First-principles data

crystal; space group; functional; B_0 [GPa]; observed
B1 zirconium mononitride; -; DFT (PBEsol); 270; bulk modulus = 216 GPa (single crystal, from measured single-crystal elastic constants)
ordered As2Te1.5S1.5; P1, #1; r2SCAN+rVV10; 19; -
tetragonal perovskite lead titanium oxide; -; r2SCAN+rVV10; 90; bulk modulus = 88 GPa (tetragonal perovskite, single crystal, Brillouin light scattering)
SrLa4Pb2GeBi; C2/m; DFT (r2SCAN); 48; -
AuNi4Sb4SnY5; I-4, #82; DFT (r2SCAN); 94; -
HfOS; R-3m; r2SCAN+rVV10; 55; -
Zn2AlPTe2; Cmc21; DFT (r2SCAN); 59; -
Ge7Te8; Fm-3m; r2SCAN+rVV10; 51; -
indium tribromide; R-3m, #166; DFT (r2SCAN); 8; -
Al4NiZn; R-3m, #166; DFT (PBEsol); 96; -
As2Cs2InNa; Ibam, #72; r2SCAN+rVV10; 22; -
AlC3Ti2V2 MAX phase; -; DFT (r2SCAN); 209; -
ordered W0.5Mo0.5O3; P-1, #2; r2SCAN+U; 40; -
InGaS2; Pmn21; r2SCAN+rVV10; 37; -
Ga2NaTe3Tl; C2/m, #12; r2SCAN+rVV10; 27; -
La2ZrSe5; Pnma; r2SCAN+rVV10; 71; -